DFT results

intermediate in the aqueous oxidation of the Ge-H bond of Ge(OH)3-H by HO2⁻, 3 further explicit waters, etchant at 1 mol/L, multistep oxidation; at this point: adduct by ωB97M-V/SMD//B3LYP-D4 → Ge-H Wiberg bond order (bond to the leaving group) 0.84, IAO atomic charge at the Ge centre 1.44 e, leaving-hydrogen IAO charge -0.16 e
amorphous Si3N4 with 4.3 NH2 and 4.3 NH per nm², reaction N-H* + Hf(NMe2)4 → N-Hf(NMe2)3* + HNMe2 (Hf(NMe2)4 = tetrakis(dimethylamido)hafnium) at a full inhibitor layer of methanesulfonic acid (bound by MeSO3H + NH2* → CH3SO3* + NH3; 3.4 per nm²), less one molecule per cell,, 1.16 nm² cell, gas at 10 Pa by transition-state theory on r2SCAN+rVV10 (remark: not checked against measurements; its edge-sharing tetrahedra may be unusually reactive; one patch of a glass that a learned potential made; the slab has a lower form; with estimated vibrations) → log10 of the site-normalised net rate (s⁻¹) at 150 °C, parallel reactions not considered -11.5, log10 of the site-normalised net rate (s⁻¹) at 250 °C, parallel reactions not considered -10.8, log10 of the site-normalised net rate (s⁻¹) at 350 °C, parallel reactions not considered -10.3
trisilylamine adsorbed on Si(100)-(2×1), with one OH and one H on each dimer, and every OH on the same side of the row, coverage 0.85 × 10¹⁴ cm⁻², molecular state by RPBE-D3//r2SCAN+rVV10 (remark: not checked against measurements) → adsorption energy (negative if bound) -0.50 eV
HfO2/N-incorporated SiO2 on (001) silicon, O atom (bonded to 2 Si at 1.66 to 1.87 Å with an angle of 118°; 2.8 Å from the defect's centre; 1.3 Å into the amorphous SiO2 from the Si/SiO2 interface at the channel's upper face) at a Si dangling bond (backed by three Si) (charge -1; 0.5 Å into the Si from the Si/SiO2 interface at the channel's upper face) in a stack by HSE06 ΔSCF (remark: atoms' shifts narrowly missed their lab check; one small model of the interface) → O 1s binding energy shift with respect to the average peak position within the amorphous SiO2 on top of the channel without the defect -2.56 eV
CaCu5-type LaCu5 in P6/mmm, structure optimized with r2SCAN by r2SCAN + Boltzmann transport with a constant mean free path (remark: this method missed its lab check; a component's sign depends on the scattering that is assumed; so anisotropic that a polycrystal's value can lie far from the mean) → 295 K ordinary Hall coeff. (low field, B along a, − for electrons, + for holes) -0.684 ×10⁻¹⁰ m³/C, ordinary part of the weak-field Hall coefficient at 295 K for H//c (R_H < 0 if electron-like) -7.28 ×10⁻¹⁰ m³/C, ordinary R_H at 295 K (low-field limit, directional average, negative if electron-like) -2.88 ×10⁻¹⁰ m³/C
single gas-phase pair of neutral Mg and Ga atoms, collision: head-on, energy: CM frame, electronic state: lowest found by scalar-relativistic r2SCAN (remark: not checked against measurements) → closest-approach distance at 1000 eV 0.4508 angstrom, closest-approach distance at 3000 eV 0.2982 angstrom
amorphous phase of In-Ga-Zn-O with 1:3:6 cation stoichiometry, O atom (bonded to 4 Zn; 3.75 Å from the defect) at an O vacancy (charge +2; the missing O was bonded to 2 Ga and 2 Zn; nearest metals Zn at 2.4 Å, Ga at 2.4 Å, Zn at 2.5 Å, Ga at 3.0 Å and Zn at 3.1 Å) by DFT (r2SCAN) (remark: not checked against measurements; a learned potential made the glass; without the cell's charged background, about 0.2 eV higher per unit of positive charge; with the core hole its sign may differ) → O 1s binding energy shift in the initial-state approximation, relative to the O mean in the pristine film -0.04 eV, initial-state chemical shift of the O 1s XPS binding energy from the same atom's defect-free value -0.21 eV
amorphous HfO2 surface with OH at an areal density of 6.7 nm⁻², surface Hf atom (bonded to 6 O, and to O of the adsorbate; 3.2 Å below the adsorbate-free surface's top heavy atom) beside intact adsorbed EtCOOH, at a coverage of 0.84/nm² by PBEsol ΔSCF on r2SCAN+rVV10 geometries (remark: its lab check passed, but had no case like this; one small patch, and a learned potential made the glass; less sure for a transition metal in a compound) → Hf 4f7/2 chemical shift referenced to the substrate's own Hf 4f7/2 line 0.36 eV
amorphous InGaZnO4 with a low mass density of 4.75 g cm⁻³, In atom (bonded to 5 O; 2.58 Å from the defect) at interstitial H (charge +1; as a hydroxyl; nearest metals In at 2.6 Å, In at 2.6 Å, Zn at 2.8 Å, In at 2.8 Å and Zn at 3.0 Å) by DFT (r2SCAN) (remark: not checked against measurements; a learned potential made the glass; without the cell's charged background, about 0.2 eV higher per unit of positive charge; with the core hole its sign may differ) → In 1s binding energy shift in the initial-state approximation, relative to the In mean in the pristine film -0.12 eV, initial-state chemical shift of the In 1s XPS binding energy from the same atom's defect-free value -0.14 eV
dissociative attachment process e + BH2(NH2) → H⁻ + BH(NH2) in the gas phase by ωB97M-V//ωB97X-D3(BJ) (remark: not checked against measurements) → thermodynamic energy threshold E_thr at 0 K 3.80 eV
AlB2-type niobium diboride in P6/mmm by RPBE (remark: not checked against measurements) → λ 0.742, λ_tr along the a axis 0.710, λ_tr,c 0.752, ω_log 30.0 meV [measured: electron–phonon coupling constant 0.36 (polycrystal, by McMillan's formula, McMillan formula from calorimetric Tc and Debye temperature)]
pseudomorphic Fe/Ir(100) by r2SCAN+rVV10 → biaxial misfit strain relative to the film's own bcc (100) plane (tensile positive) -5.0 %
gaseous SrH, name: strontium monohydride by ωB97M-V//ωB97X-D3(BJ) (remark: not checked against measurements) → ionization energy without geometry relaxation 5.22 eV, AIE 5.18 eV, electron affinity (vertical) 0.80 eV, adiabatic electron affinity 0.85 eV, negative-ion vertical detachment energy 0.87 eV
clean Ru(0001), H2 adsorbed on a full inhibitor layer of ethanethiol (bound by EtSH → C2H5S* + ½ H2; 6.3 per nm²), 10 Pa gas pressure, 1.57 nm² cell by transition-state theory on rev-vdW-DF2//r2SCAN+rVV10 (remark: r2SCAN+rVV10 missed its lab check on layers' densities and losses) → log10 θ_mol,eq (fractional, non-reactive) at 250 °C -6.5
O vacancy in amorphous Ga–Zn–O with a cation ratio Ga:Zn of 2:1, N = 168 atoms, sample 1, E_F − E_CBM = 0, with respect to ½O2 by DFT (r2SCAN) (remark: a learned potential made the glass; not checked against measurements) → E_f at the most stable site (q = +2) 2.82 eV, E_f at the most stable site (q = 0) 2.91 eV
SiO2(101) surface in the α-cristobalite phase with a silanol number of 4.9 OH/nm² (single silanols), etch step (*O)3SiBr + H2O(g) → (*O)2SiBr(OH) + *OH (H2O breaking the Si-O back bond), A_cell = 1.63 nm² by RPBE//r2SCAN+rVV10 (remark: r2SCAN+rVV10 missed its lab check on barriers; a lower path may exist) → intrinsic activation barrier (referenced to the adsorbed reactants) 2.05 eV, E(TS) − E(separated reactants) 1.75 eV, reverse barrier height 0.00 eV
the reaction Mo(EtCp)* + O* → Mo* + cyclo[C(CH2CH3)(O)CHCHCHCH]* on Mo(110) by optB88-vdW//rev-vdW-DF2 (remark: this method puts whole depositions too far uphill) → reaction energy at infinite separation of the adsorbed species 1.48 eV
[Al(C7H3NO4)(H2O)3]⁺(aq), octahedral, singlet, ligand bound by 2 carboxyl O and 1 ring N; ligand, in any protonation state: dipicolinate by ωB97M-V/SMD//B3LYP-D4 with no outer waters → intrinsic atomic orbital partial charge on aluminum 1.51 e, intrinsic atomic orbital charge on the dipicolinate ligand -1.19 e, mean q_IAO per H₂O ligand 0.23 e, partial charge on the most positive H atom from intrinsic atomic orbital analysis 0.461 e
fluorite-type cobalt disilicide, diffusion of the B_Si-v_Si complex, path: the lowest for long-range travel by DFT (r2SCAN) (remark: not checked against measurements) → migration barrier 1.42 eV
a-SiOₓ (x = 1.5, Si44O66 model), reaction Si-O + H2O → Si-OH + H-O of one molecule with one Si-O bond, a single 1.63 Å bond, picked for its low product energy, between the attacked Si (bound to 4 O) and the leaving O (bound to 2 Si, bond angle 153°) by r2SCAN on r2SCAN+rVV10 geometries (remark: not checked against measurements; the glass is a bond-switching model) → energy of the pre-reaction complex relative to the gas-phase molecule and the bare glass -0.45 eV
cubic titanium(III) nitride (TiN) in Fm-3m, interstitial Au atom (Au_i) by RPBE on r2SCAN geometries (remark: not checked against measurements; it pushes an atom of N off its site) → heat of solution of Au from bulk gold 11.42 eV
Al0.83Sc0.17N with 16.7% cation-site La doping in the layered-hexagonal (h-BN-type) phase, layers held planar, zero stress, one Al32Sc8La8N48 special quasirandom structure (SQS) by HSE06 on r2SCAN+rVV10 geometries (remark: this method missed its lab check) → calculated bandgap (counting any defect levels) 2.39 eV
gaseous CH3CH(CH3)NCHCHNH, partial pressure 10 Pa in 100 Pa of N2 by unimolecular rate theory on r2SCAN-D4//PBE0-D3(BJ) (remark: the same calculation in ωB97M-V missed its lab check on main-group rates; faster routes may be missing) → log10 of an upper bound on the total one-step unimolecular decomposition rate in s⁻¹ at 100 °C -16.2, log10 of an upper bound on the total one-step unimolecular decomposition rate in s⁻¹ at 200 °C -8.7, log10 of an upper bound on the total one-step unimolecular decomposition rate in s⁻¹ at 300 °C -3.8, log10 of an upper bound on the total one-step unimolecular decomposition rate in s⁻¹ at 400 °C -0.4, lower-limit temperature for total one-step unimolecular decomposition at 0.01 s⁻¹ 350 °C
anatase titanium(IV) oxide, interstitial W atom (W_i) by r2SCAN with HSE06 band edges (remark: a lower state may be missing; spin-orbit coupling matters here, and is left out; less sure for a partly filled d or f shell; the host's gap is unsure) → (4+/2+) charge transition level above the VBM 3.13 eV, (4+/2+) charge transition level below the CBM 0.50 eV
reaction Ru(tmm)(CO)* → Ru(tmm)* + CO* on Al-terminated RuAl(100), tmm: trimethylenemethane by rev-vdW-DF2 → Ru-C bond length in the transition state (breaking bond) 2.44 angstrom, ν_imag of the transition state (magnitude, slab frozen) 27 cm^-1, net Bader charge of the adsorbate at the transition state -2.19 e, zero-point vibrational energy correction to the forward reaction barrier 0.00 eV
polar orthorhombic (Pca21) HfO2 with Te on 6.25% of the cation sites, mechanically free, single SQS configuration Hf30Te2O64, uniform polarization flip, spacer layers turn polar and polar layers turn into spacers by r2SCAN+rVV10 → saddle-point volume per cation site 36.02 Å^3, calculated bandgap (at the transition state) 3.94 eV
clean Cu(111), HfCl4 adsorbed on a full inhibitor layer of butyl(dimethylamino)dimethylsilane (bound by SiMe2(nBu)(NMe2) → SiC8H20N* + ½ H2; 1.3 per nm²), less one molecule per cell,, in-plane cell area 1.48 nm² by transition-state theory on rev-vdW-DF2//r2SCAN+rVV10 (remark: not checked against measurements; with estimated vibrations) → activation energy for molecular desorption from the Arrhenius equation at 250 °C 0.99 eV, log10 of the first-order rate constant for molecular desorption in s⁻¹ at 150 °C 5.0, log10 of the first-order rate constant for molecular desorption in s⁻¹ at 250 °C 7.3, log10 of the first-order rate constant for molecular desorption in s⁻¹ at 350 °C 8.8
boron-doped wurtzite Al0.75Sc0.25N (8.33% of cation sites), (0001) layer, +1% biaxial strain, one quasi-random Al32Sc12B4N48 structure, lowest polarization-inversion path found with no constraint on the path, 48 formula units by DFT (r2SCAN) (remark: not checked against measurements) → polarization switching barrier 52.2 meV per formula unit
amorphous phase of In-Ga-Zn-O with 1:1:2 cation stoichiometry, Zn atom (bonded to 4 O; 2.72 Å from the defect) at interstitial H (charge -1; as H on metal; nearest metals Ga at 1.6 Å, Zn at 2.1 Å, Ga at 2.6 Å, Zn at 2.7 Å and Ga at 3.1 Å) by DFT (r2SCAN) (remark: not checked against measurements; a learned potential made the glass; usually not the lowest form at this charge; without the cell's charged background, about 0.2 eV higher per unit of positive charge; with the core hole its sign may differ) → Zn 1s binding energy shift in the initial-state approximation, relative to the Zn mean in the pristine film -0.23 eV, initial-state chemical shift of the Zn 1s XPS binding energy from the same atom's defect-free value -0.11 eV
a-In2O3, O atom (bonded to 4 In; 3.84 Å from the defect) at an O vacancy (charge +2; the missing O was bonded to 3 In; nearest metals In at 2.1 Å, In at 2.5 Å, In at 3.3 Å, In at 3.4 Å and In at 3.5 Å) by HSE06 on r2SCAN geometries (remark: such values missed their lab check; a learned potential made the glass; includes a lasting rearrangement of the glass) → ¹⁷O quadrupole coupling C_Q (eQV_zz/h) -3.58 MHz
amorphous In-Ga-Zn oxide (In:Ga:Zn = 1:4:1), Ga atom (bonded to 4 O at 1.81 to 1.86 Å), defect-free, quenched sample 1 by HSE06 on r2SCAN geometries (remark: such values missed their lab check; a learned potential made the glass) → quadrupole interaction constant C_Q of the ⁷¹Ga nucleus 18.9 MHz
an isolated pair of neutral Ag and Tl atoms, lowest electronic state found, head-on collision, by centre-of-mass energy by scalar-relativistic Hartree-Fock (remark: not checked against measurements) → closest-approach distance at 300 eV 1.019 angstrom, closest-approach distance at 1000 eV 0.761 angstrom, closest-approach distance at 3000 eV 0.559 angstrom